DFT results

crystal	symmetry	experiment	theory	result
dicesium cadmium tetrabromide (Cs2CdBr4)	P2_1/c, no. 14	Cs2CdBr4 (Pnma): volume = 40.60 Å³/atom (diffraction)	r²SCAN+rVV10	volume 39.2 Å³ per atom
C8H6Br2CuN2	C2/m, no. 12	-	r²SCAN+rVV10	B_0 22 GPa
BaTeS2	Imm2	-	r²SCAN+rVV10	EFG tensor eigenvalue V_zz for Ba 10.9 ×10²¹ V/m²; asymmetry parameter η of the Ba EFG tensor 0.49; magnitude of C_Q(Ba) 62.4 MHz; highest pure quadrupole resonance frequency of barium 32.4 MHz; EFG tensor eigenvalue V_zz for Te -91.3 ×10²¹ V/m²; asymmetry parameter η of the Te EFG tensor 0.39
Sr5Pb3ZnO12	P-62m, no. 189	-	r2SCAN	EFG tensor eigenvalue V_zz for Pb -35.5 ×10²¹ V/m²; asymmetry parameter η of the Pb EFG tensor 0.91; EFG tensor eigenvalue V_zz for Zn 21.8 ×10²¹ V/m²; asymmetry parameter η of the Zn EFG tensor 0.00; magnitude of C_Q(Zn) 64.3 MHz; highest pure quadrupole resonance frequency of zinc 19.3 MHz
Ta5AlGe2	I4/mcm, no. 140	-	r2SCAN	reflectance at 450 nm 46 %; reflectance at 550 nm 51 %; reflectance at 633 nm 50 %; reflectance at 650 nm 51 %
Sc5Ru4Ge	P4/mmm	-	r2SCAN	ε_2^inter(3 eV) 15; ε_2^inter(5 eV) 12
Sr10N5Br4Cl	R-3m, no. 166	-	HSE06	calculated band gap with SOC 2.89 eV
NaGaO2	Pna21	-	r2SCAN	average Bader volume of Na 8.7 Å3; average Bader volume of Ga 9.1 Å3; average Bader volume of O 17.3 Å3
CoGe4	P3121	-	r2SCAN	real part of the dielectric function at 633 nm 18; ε″(633 nm) 46
La2CoTi3O10	I-4m2, no. 119	-	r²SCAN+U	effective mass of electrons 0.69 m_0
Sc6C2Bi3	I4/mmm	-	r2SCAN	Drude plasma energy ħΩ_p 1.72 eV; rms band velocity at the Fermi level 2.53 ×10⁵ m/s; ρ_0 × λ 45.5 ×10⁻¹⁶ Ω m²; lowest plasma frequency ω_p 0.77 eV; ω_p,max 2.04 eV; best-axis ρλ 33.2 ×10⁻¹⁶ Ω m²
MnPt4Cu4	I4/mmm	-	r2SCAN	average interband ε₂ between 800 and 2500 nm 35
Mg14AgIn	P4/mmm, no. 123	-	r2SCAN	electronic DOS at the Fermi energy 0.36 per eV per atom
Rb3NaPu2O9	P-3m1	-	r²SCAN+U	formation energy from the elements -2.24 eV per atom
Ni5ZnAl4	P4/mmm, no. 123	-	r2SCAN	B_0 176 GPa
Hf2VAl	P4/mmm, no. 123	-	r2SCAN	average interband ε₂ between 800 and 2500 nm 26
PdAu2Sn2Sb2	C2/m, no. 12	-	r2SCAN	real part of the dielectric function at 633 nm -14; ε″(633 nm) 26
LaHfNbN3	P2_1/m, no. 11	-	r2SCAN	ε_2^inter(3 eV) 9.9; ε_2^inter(5 eV) 5.8
SrSnO3	P4/mbm	-	r2SCAN	B_0 162 GPa
Mg3Rh2ZnIn3	P-62m, no. 189	-	r2SCAN	closest Rh–In contact distance 2.72 Å; closest Zn–In contact distance 2.80 Å; closest Mg–Rh contact distance 2.88 Å
HfBeSi	P6_3/mmc, no. 194	-	r2SCAN	real part of the dielectric function at 633 nm 5.1; ε″(633 nm) 20
BaSrMnS3	Cmcm, no. 63	-	r²SCAN+rVV10	m*_DOS (electrons) 0.63 m_0; effective conduction band density of states (300 K) 1.3e+19 per cm³; energy offset of the next same-spin conduction band 0.35 eV; effective hole mass 3.3 m_0; DOS effective mass m*_DOS (holes) 5.4 m_0; effective density of states at the valence band edge at 300 K 3.2e+20 per cm³
NiRhNbO6	P4_2nm, no. 102	-	HSE06	largest absolute integrated magnetization in any Ni atomic sphere 1.65 Bohr magnetons; largest absolute integrated magnetization in any Rh atomic sphere 0.89 Bohr magnetons; largest absolute integrated magnetization in any O atomic sphere 0.15 Bohr magnetons
V8Sn	I4/mmm, no. 139	-	r2SCAN	number of electrons in occupied 3d states per V atom 4.0; occupied V 3d band center relative to the Fermi level -1.45 eV; number of electrons in occupied 5s states per Sn atom 1.4; occupied Sn 5s band center relative to the Fermi level -8.42 eV; number of electrons in occupied 5p states per Sn atom 3.2; occupied Sn 5p band center relative to the Fermi level -3.59 eV